r²SCAN predicts that GdSc4Fe5 (space group P4/m) has a shear modulus G of 29 GPa and a Young's modulus of 78 GPa.

r2SCAN+rVV10 gives CdIn2SiAs4 (space group I-42m) a shear modulus G of 31 GPa and a Young's modulus of 80 GPa.

Measurements on SiO2 (amorphous) find a shear modulus of 32 GPa (293 K). Measurements on SiO2 (amorphous, vitreous) find a Young's modulus of 73 GPa (298 K). r²SCAN predicts that silica (SiO2) (space group I41/amd) has a shear modulus G of 168 GPa and a Young's modulus of 413 GPa.

r²SCAN predicts that TiTaFe6 (space group R-3m) has a shear modulus G of 87 GPa and a Young's modulus of 222 GPa.

In experiments on NbCo2 (Fd-3m), the Young's modulus is 290 GPa (nanoindentation). r2SCAN+rVV10 predicts that cubic Laves phase NbCo2 has a shear modulus G of 92 GPa and a Young's modulus of 242 GPa.

r²SCAN predicts that Fe2MoAl (space group Fm-3m) has a shear modulus G of 94 GPa and a Young's modulus of 236 GPa.

r²SCAN predicts that NiIn2 (space group Fm-3m) has a shear modulus G of 40 GPa and a Young's modulus of 104 GPa.

r²SCAN predicts that Y4N2SeS2 (space group C2/m) has a shear modulus G of 45 GPa and a Young's modulus of 114 GPa.

r²SCAN predicts that TiCrSn4 (space group P6222) has a shear modulus G of 39 GPa and a Young's modulus of 99 GPa.

r²SCAN predicts that Ti3BO (space group Cmcm) has a shear modulus G of 126 GPa and a Young's modulus of 308 GPa.

r2SCAN+U predicts that MnFeF6 (space group C2/c) has a shear modulus G of 33 GPa and a Young's modulus of 70 GPa.

r²SCAN gives TiVN2 (space group P63/mmc) a shear modulus G of 160 GPa and a Young's modulus of 397 GPa.

r²SCAN gives CaIrO4 (space group C2/c) a shear modulus G of 69 GPa and a Young's modulus of 173 GPa.

r2SCAN+rVV10 gives Sc2RuCd (space group Pm-3m) a shear modulus G of 45.9 GPa and a Young's modulus of 121 GPa.

r²SCAN gives Ti4Mn (space group I4/m) a shear modulus G of 46 GPa and a Young's modulus of 125 GPa.

r²SCAN predicts that CsK2As (space group Fm-3m) has a shear modulus G of 9 GPa and a Young's modulus of 24 GPa.

r²SCAN gives Sr2MnCrAsO3 (space group P4/nmm) a shear modulus G of 61 GPa and a Young's modulus of 149 GPa.

r²SCAN predicts that Ca4MgAgSi2 (space group I4/mcm) has a shear modulus G of 23.5 GPa and a Young's modulus of 60.5 GPa.

r²SCAN predicts that CoMnS2 (space group R3m) has a shear modulus G of 24 GPa and a Young's modulus of 65 GPa.

r2SCAN+rVV10 predicts that Bi4Fe2O9 (space group C2) has a shear modulus G of 29 GPa and a Young's modulus of 74 GPa.

r2SCAN+rVV10 predicts that SrGa2Sb2 (space group P63/mmc) has a shear modulus G of 31 GPa and a Young's modulus of 78 GPa.

r²SCAN gives In2Ga4O9 (space group P-3c1) a shear modulus G of 84 GPa and a Young's modulus of 223 GPa.

r²SCAN gives Sc9Ti16N30 (space group C2/m) a shear modulus G of 140 GPa and a Young's modulus of 337 GPa.

r²SCAN predicts that Mn3Te4 (space group Cmmm) has a shear modulus G of 24 GPa and a Young's modulus of 61 GPa.